| compound | symmetry | case | theory | result | observed |
|---|---|---|---|---|---|
| ScHf3N4 | Cmmm | - | r²SCAN | absolute reflectance anisotropy between polarizations at 555 nm 0 points | - |
| W2As2O9 | Cmce | - | r2SCANh | high-frequency dielectric constant 4.54; wavenumber of the lowest optical phonon at the Γ point 38 1/cm; ω_max(Γ) with LO–TO splitting 1014 1/cm | - |
| MoHf3C4 | R-3m | - | r²SCAN | rms Fermi velocity 4.06 10⁵ m/s; ħω_p,a 2.81 eV; plasma frequency for light polarized along b 2.81 eV; plasma energy along the c direction 2.85 eV | - |
| Sr3As4 | Fdd2 | - | ensemble Monte Carlo (on r2SCAN's valleys corrected by HSE06) | drop in electron drift velocity from its peak to its value at twice the peak field 14 %; peak drift velocity vp of electrons 0.48 10⁷ cm/s; applied field needed to bring electrons to 90% of their highest drift velocity 58 kV/cm; MC-simulated electron mobility μn along the applied field 100 cm²/(V s); average energy per electron in an electric field of 20 kV/cm 0.047 eV; mean electron velocity over the first 50 nm of travel (E = 20 kV/cm) 0.18 10⁷ cm/s | - |
| CuRbBr2 | C2/c | donors: 10, acceptors: 10, bias: 0.3 | HSE06 with spin-orbit coupling, on the junction's k-mesh | calculated SOC-included band gap of the junction's host crystal 3.50 eV | - |
| Ba2In2O5 | Ima2 | - | DD-r2SCANH with spin-orbit coupling | calculated electronic band gap 3.10 eV | optical gap 2.94 eV (at an unstated temperature, by diffuse reflectance spectroscopy, on a polycrystal) |
| CuGeAsS | R3m | temperature: 300 | Boltzmann equation in the hybrid HSE06 | mean phonon thermal conductivity at room temperature from Boltzmann transport with the HSE06 hybrid functional 11.78 W/(m·K); lattice contribution to the thermal conductivity at room temperature, minimized over direction (Boltzmann equation, HSE06 hybrid functional) 9.37 W/(m·K); lattice thermal conductivity anisotropy ratio κ_max/κ_min at room temperature (BTE, HSE06) 1.39; mean ratio of phonon linewidth to phonon frequency at room temperature from the Boltzmann equation with HSE06 force constants 1.42 %; relative coherence contribution to the lattice thermal conductivity at room temperature (BTE, HSE06) 0.75 % | - |
| CsCl-type AlRh | - | - | HSE06, intrinsic part, bands filled at 300 K | spin-Hall conductivity (SHC) at the HSE06 level 32 ħ/e S/cm; HSE06 spin Hall conductivity with spin polarization parallel to the spin current 0 ħ/e S/cm | - |
| Sr2RaO3 | P-3m1 | - | HSE | calculated electronic band gap 4.00 eV | - |
| Zr2ScN2 | Immm | - | phonons alone in r2SCAN, at 300 K | electronic mean free path ℓ at room temperature from r²SCAN, with any spin–orbit coupling correction included 3.8 nm; intrinsic (phonon-limited) resistivity ρe-ph at room temperature (r²SCAN plus SOC correction, if any) 39.30 μΩ·cm | - |
| V2HfO6 | C2/m | - | r2SCAN+U with independent particles and r2SCAN+U's gap | polarization anisotropy of the absorption onset 0.51 eV; IPA optical dielectric constant 4.87; abs. coeff. (589 nm) 4.70 per μm; theoretical maximum solar cell efficiency for a film 30 nm thick 5.1 % | - |
| Ga3CuP2Se2 | P-4m2 | - | Boltzmann equation in r2SCAN+rVV10 | wave-like tunneling fraction of the lattice thermal conductivity at room temperature from r2SCAN with van der Waals corrections 0.85 %; ratio of largest to smallest principal lattice thermal conductivity at room temperature from the phonon Boltzmann equation at the r²SCAN level 1.88; lattice thermal conductivity along the least conductive direction at room temperature (BTE, r2SCAN) 7.23 W/(m·K); mean fractional phonon linewidth ⟨Γ/ω⟩ at room temperature from vdW-corrected r²SCAN 1.3 %; κl,avg (300 K, phonon BTE, r2SCAN) 11.47 W/(m·K) | - |